Calculated properties

compound	space group	case	method	average volume per atom [Å³ per atom]	lab value
BCCr4	I422	-	r²SCAN	9	-
Mg2TiO4	I4/mmm	-	HSE	11	-
N4YZr3	P63/mmc	-	PET-OMAD-S (machine-learned potential)	12	-
hexagonal B2Hf	-	+3% uniaxial strain along [0001]	CHGNet 0.3.0 (machine-learned potential)	10	unstrained B2Hf (P6/mmm): volume 9.90 Å³/atom (diffraction)
Ag2STe2	C2/m	+1.5% uniaxial strain along [010]	r²SCAN	27	-
Co4CuPt5	P4/mmm	+1% biaxial strain in the (001) plane	EAM (force field)	13	-
HfPdSi4Zr2	Pm	-	GGA-PBEsol	17	-
B11 TiAu	P4/nmm	+1.6% uniaxial strain along [001]	r²SCAN-L	17	unstrained TiAu (Pm-3m): volume 17.23 Å³/atom (diffraction)
InK2O4Sc	P-6m2	-	PET-OMat-S (machine-learned potential)	15	-
O6PtSrTe	P312	-	r²SCAN0	14	-
Ba2IrO4	I4/mmm	-1% biaxial strain in the (001) plane	HISS+SOC	15	-
Li2CdTe2	P21/m	-	GGA-PBEsol	26	-
Al7As3Bi2P2	R3m	+1.6% biaxial strain in the (0001) plane	SevenNet-0 (machine-learned potential)	25	-
Nb2Se	P4/nmm	+1% biaxial strain in the (001) plane	HSE06+D3(BJ)	17	unstrained Nb2Se (C2/m): volume 18.51 Å³/atom (diffraction)
AsGaInSb	P4/mmm	at 1 GPa	HSE	23	-
CoGeNi3Pb	P3m1	-	MACE-MPA-0 (machine-learned potential)	14	-